Calculated properties

We ran r2SCAN on WTiO₄ in Cmmm (+2.25% shear strain between [100] and [010]) and found that its N(E) within ~0.2 eV of EF is 0.578 states/eV per atom.
When CoAuAl₃ in P3m1 is calculated with MACE-MPA-0 (machine-learned potential), the volume is 15.4 Å3/atom.
We ran EAM (force field) on hcp nickel in P6₃/mmc (-1.5% biaxial strain in the (0001) plane) and found that its E_strain is 6.440 meV/atom and its average of the two in-plane principal stresses (tension taken as positive) is -6.586 GPa.
We ran PBEsol+D3(BJ) on Al₂NP in P3m1 (-2% biaxial strain in the (0001) plane) and found that its E_strain is 9.100 meV/atom and its average of the two in-plane principal stresses (tension taken as positive) is -5.072 GPa.
We ran PBEsol on WRuSi in P6̄2m and found that its volume is 13.8 Å3/atom.
When InGaTe2 in I222 (+2.4% biaxial strain in the (001) plane) is calculated with PBEsol, the E_strain is 5.745 meV/atom and the average of the two in-plane principal stresses (tension taken as positive) is 1.383 GPa.
We ran PBE on lead hafnate (PbHfO₃) in Cm and found that its density is 9.784 g cm⁻³, its average nearest-neighbor distance is 2.156 angstrom, its lattice constant a is 14.59 angstrom, its b lattice parameter is 3.287 angstrom, its cell length c is 6.142 angstrom and its angle β between the conventional lattice vectors a and c is 91.85 °.
When SrFeNC₂ in P4/mmm (on the lattice of SrFeNO2) is calculated with PBEsol, the total magnetic moment per atom is 0.40 μ_B/atom.
When HfZrC₂O₈ in I4̄m2 (at 1.5 GPa) is calculated with PBEsol, the CBM effective mass is 1.66 m_0.
We ran PBEsol+D3(BJ)-ATM on In2PAs in P-4m2 and found that its computed direct gap Eg,dir is 0.198 eV.
We ran SevenNet-l3i5+D3(BJ) (machine-learned potential) on InGaMgO4 in R3m and found that its volume is 11.8 Å3/atom.
When a 2D form of tin dioxide (SnO₂) is calculated with HSE06@PBE, the computed bandgap is 4.09 eV.
We ran PET-MAD-S 1.6 (machine-learned potential) on CaZnPI in R3m and found that its formation energy per atom is -1.13 eV per atom.
We ran GFN1-xTB (tight binding) on Ge₃Si in R3̄m (+1% biaxial strain in the (0001) plane) and found that its volume is 24.0 Å3/atom.
When AlN in Fm-3m is calculated with HSE06@PBE, the computed direct gap Eg,dir is 7.134 eV. Experimentally, AlN (F-43m) has a smallest direct gap of 5.93 eV (film, spectroscopic ellipsometry).
When CdZnS₂ in P4̄m2 (+0.5% biaxial strain in the (110) plane) is calculated with HSE06@PBE, the computed bandgap is 2.30 eV.
When CuPt-ordered Ga₂PAs is calculated with PBE0@PBE, the computed bandgap is 2.68 eV. In experiments on Ga2PAs (alloy, F-43m), the band gap is 2.0 eV (300 K).
When Zr2RhAuSn2 in R3m is calculated with MACE-MPA-0 (machine-learned potential), the polycrystalline shear modulus in the Voigt-Reuss-Hill approximation is 48.42 GPa, the isotropic Young's modulus in the Voigt–Reuss–Hill (VRH) scheme is 127.7 GPa, the C11 is 185.2 GPa, the C12 is 86.55 GPa, the C13 is 79.02 GPa and the C33 is 193.9 GPa.
We ran SevenNet-l3i5 (machine-learned potential) on RuTiCN in P3m1 (remark: without LO-TO splitting) and found that its maximum zone-center phonon frequency (no LO-TO splitting) is 624 cm-1.
When Ti₂CN in R3̄m (+2.4% uniaxial strain along [1-100]) is calculated with PBEsol, the N(E) within ~0.2 eV of EF is 0.340 states/eV per atom and the average band velocity magnitude at EF is 5.857 10⁵ m/s.
When In₆GaPAs₆ in Imm2 (+2.4% shear strain between [010] and [001]) is calculated with SevenNet-0+D3(BJ) (machine-learned potential), the E_strain is 1.095 meV/atom and the shear stress is 0.538 GPa.
We ran revPBE on BaBeTe₂ in R3̄m (remark: doubtful: the cell is unstable against strain in DFT) and found that its bulk modulus B is 62 GPa.
When AlH3 in R-3c (at 1.5 GPa) is calculated with GW (G0W0@PBE), the computed bandgap is 4.55 eV. Experiment gives AlH3 (R-3c) at ambient pressure an optical gap of 3.72 eV (powder, UV-vis diffuse reflectance absorption edge).
When Ge₂Al₂O₅ in P3̄m1 is calculated with rVV10, the lowest zone-center optical phonon frequency (negative if imaginary) is -151.2 cm-1.